DFT results

crystal; symmetry; system; method; remark; result; lab value
rhombohedral Ga5N2PAs2; R3m, rhombohedral; -; hybrid DFT (HSE06); -; DOS near EF (about ±0.2 eV) 0.050 states/eV per atom; -
GaTaO4; Cmmm; +1% uniaxial strain along [010]; DFT (LDA); -; "strain energy 0.820 meV per atom; applied uniaxial stress (σ > 0 for tension) 2.454 GPa"; -
tetragonal ZrCuAg2; I-4m2, tetragonal; -; hybrid DFT (HSE06); -; "DOS near EF (about ±0.2 eV) 0.691 states/eV per atom; ⟨vF⟩ 4.657 10⁵ m/s"; -
monoclinic TiV2CN2; Cm, monoclinic; -; SevenNet-l3i5 (machine-learned potential); -; average volume per atom 9.3 Å³/atom; -
rhombohedral Al2Ni3In; R-3m, rhombohedral; -; DFT (r2SCAN); -; ΔHf -0.10 eV per atom; -
trigonal KSrBiBr6; P312, trigonal; -; CAM-B3LYP; -; compression modulus 11 GPa; -
orthorhombic SrSbNO2; Ima2, orthorhombic; -; DFT (r2SCAN); without LO-TO splitting; highest-frequency Γ mode without LO–TO splitting 885 cm-1; -
monoclinic AlNb2MoW2; C2/m, monoclinic; -; SG4; -; "DOS near EF (about ±0.4 eV) 0.757 states/eV per atom; energy of mixing ΔE_mix (reference states: AlNb2Mo3 and AlNb2W3, both in space group Cmmm) 10.19 meV per atom"; -
orthorhombic Hg2TiSe2S2; Fmm2, orthorhombic; -; DFT-PBEsol; -; compression modulus 26 GPa; -
hexagonal ZnS; -; [0001], [1-100] shear strain component = +0.75%; DFT (r2SCAN); -; "average nearest-neighbor distance 2.333 angstrom; shortest S–neighbor distance in the first coordination shell 2.332 angstrom; longest S–neighbour distance in the first coordination sphere 2.337 angstrom"; -
Ca2PdZn2; Immm; -; r2SCAN+SOC; -; DOS near EF (about ±0.2 eV) 0.532 states/eV per atom; -
monoclinic KNa2PO3S; Cm, monoclinic; -; DFT (LDA); -; calculated bandgap 3.75 eV; -
rhombohedral CB4Cl6O; R3m, rhombohedral; -; r2SCAN+D3(BJ); -; "unit cell dimension a 10.90 angstrom; c-axis length 7.462 angstrom; volumetric mass density 1.843 g/cm3; average nearest-neighbor distance 1.615 angstrom"; a = 11.15, c = 7.586 Å (292 K, diffraction)
TiO2(B); C2/m; +1.5% shear strain between [001] and [010]; GFN1-xTB (tight binding); -; "strain energy 0.521 meV per atom; shear stress component 1.057 GPa"; -
Ti4C3N; P4/mmm; -; DFT (r2SCAN); -; "ab-plane electron-phonon resistivity at 300 K 16.07 μΩ-cm; c-axis resistivity due to electron-phonon scattering at 300 K 15.13 μΩ-cm; electron-phonon coupling parameter 0.388; electron MFP at 300 K 9.573 nm"; -
cubic ZrNiCu4; F-43m, cubic; -; OFR2; -; calculated bandgap 0.00 eV; -